AgBaF5 (P-1), chlorine-on-fluorine substitution (site 2 of 5), substituted fraction x = 1/20 by vdW-DF2 -> calculated widest gap near the Fermi level 4.378 eV, calculated gap between filled and empty levels 1.144 eV
DyH2 (Fm-3m) by r2SCAN meta-GGA -> volume 12.4 Å³ per atom; vs lab value: volume 11.72 Å³/atom (diffraction)
NSeTi3 (Cmcm), bromine-on-selenium substitution, substituted fraction x = 1/6 by DFT-LDA (remark: doubtful: it includes the strain energy of another functional's geometry) -> substitution energy 1.69 eV
As4Ca5P4 (C2/m) by PET-OMAD-S (machine-learned potential) (remark: without LO-TO splitting) -> highest zone-center phonon 454 cm⁻¹
CaZnIn5 (P4/mmm), Pb substituting for In (12-fold site), 1 in 20 by HSE06 hybrid DFT -> substitution energy 0.00 eV
Heusler AlCo2Ta, tin-on-cobalt substitution, substituted fraction x = 1/16 by HSE06 hybrid DFT -> density of states within about 0.4 eV of the Fermi level 0.165 states/eV per atom, spin polarisation near the Fermi level 42.05 %, net spin moment of the cell 17.15 μB, largest spin moment on one atom 1.487 μB
ordered Ba0.5Sr0.5LaNSe (Pc) by DFT (PBEsol) -> calculated band gap 1.19 eV
hexagonal H3LaO3 (P63/m) by HSE06 hybrid DFT -> calculated band gap 5.37 eV
Cr3VW2 (110) (P4/mmm), slab thickness = 4.2 Å by r2SCAN meta-GGA -> mean distance to the nearest neighbour 2.381 Å, distance between the film's outermost nuclei 2.022 Å, shortest distance between two atoms 2.334 Å
AsBaCu (P63/mmc), neutral arsenic-on-copper antisite, 24-atom host supercell, chemical potentials taken from the elemental phases by HSE06 hybrid DFT (remark: doubtful: it includes the strain energy of another functional's geometry) -> formation energy 0.35 eV
CHf2 (R-3m) by PET-OMAD-S (machine-learned potential) -> volume 16.2 Å³ per atom
Ba4OZn (100) (Cmcm), slab thickness = 10.2 Å by MS-PBEl -> density of states within about 0.2 eV of the Fermi level 0.904 states/eV per atom